Calculated properties

cubic K2TaSbO6 (Fm-3m, #225)
functional: DFT-PBEsol
lowest optical phonon at the zone centre (negative if imaginary): 137.9 cm⁻¹
mean electronic relative permittivity: 4.554
long-wavelength refractive index (mean over directions): 2.134
birefringence (extraordinary less ordinary index): 0.000

trigonal mercuric telluride (P3_221, #154)
functional: DFT-PBE
lowest optical phonon at the zone centre (negative if imaginary): 15.50 cm⁻¹

rhombohedral In4NPSb2 (R3m, #160)
functional: PET-OMat-S (machine-learned potential)
lowest optical phonon at the zone centre (negative if imaginary): 12.07 cm⁻¹

cubic MgPb2TeO6, biaxially strained by -0.75% in the (001) plane
functional: DFT-PBEsol
lowest optical phonon at the zone centre (negative if imaginary): -124.0 cm⁻¹

tetragonal TiTaW2Mo4 (P4/mmm, #123)
functional: EAM (force field)
lowest optical phonon at the zone centre (negative if imaginary): 114.6 cm⁻¹

W3Mo5N8 (Cm)
functional: PET-OMAD-S (machine-learned potential)
lowest optical phonon at the zone centre (negative if imaginary): -68.15 cm⁻¹

tetragonal Al3P2As (I-4m2, #119)
functional: rev-vdW-DF2
lowest optical phonon at the zone centre (negative if imaginary): 105.7 cm⁻¹

tetragonal ordered CsBr0.5I0.5 (P4/mmm, #123)
functional: DFT-PBE
lowest optical phonon at the zone centre (negative if imaginary): 22.43 cm⁻¹

PbSnS2 (R-3m)
functional: DFT (LDA)
lowest optical phonon at the zone centre (negative if imaginary): 54.96 cm⁻¹

alpha-cobalt metal, biaxially strained by +1.6% in the (0001) plane
functional: DFT-PBE
lowest optical phonon at the zone centre (negative if imaginary): 148.7 cm⁻¹

high-temperature clinoenstatite (MgSiO3) (C2/c), +1% uniaxial strain along [100]
functional: DFT-PBE
lowest optical phonon at the zone centre (negative if imaginary): 120.5 cm⁻¹
mean electronic relative permittivity: 2.779
long-wavelength refractive index (mean over directions): 1.667
experimental value: unstrained MgSiO3 (Pbca): electronic permittivity 2.76 (along a, 60 K, polarised infrared reflectance); unstrained MgSiO3 (clinoenstatite): refractive index 1.66 (at 589 nm, single value)

rhombohedral ordered GaTe0.5Se0.5 (R3m, #160), biaxially strained by +1% in the (0001) plane
functional: PBE+D3(BJ)
lowest optical phonon at the zone centre (negative if imaginary): 49.49 cm⁻¹